Calculated properties

Ba2TiSnO6 [P4/mmm, tetragonal] (-2% biaxial strain parallel to (110)) was studied in rigid-ion Morse (force field), where its energy relative to the unstrained structure equals 11.47 meV/atom and its direction-averaged in-plane stress σ_ip (positive for tension) equals -7.051 GPa.
Within HSE06@PBE, GeBr4 [P2_1/c, monoclinic] (at 2 GPa) is found to have a calculated band gap E_g of 4.04 eV.
Within GGA-PBEsol, CdSnP2 [P3m1, trigonal] (uniaxial [11-20] strain of +1.5%) is found to have a mean atomic volume of 25.4 Å3/atom.
orthorhombic perovskite KNbO3 was studied in GGA-PBE (remark: without LO-TO splitting), where its maximum zone-center phonon frequency (no LO-TO splitting) equals 605 cm^-1. As measured, it has a highest zone-centre phonon of 602 cm⁻¹ (orthorhombic perovskite, ceramic, 300 K, Raman scattering).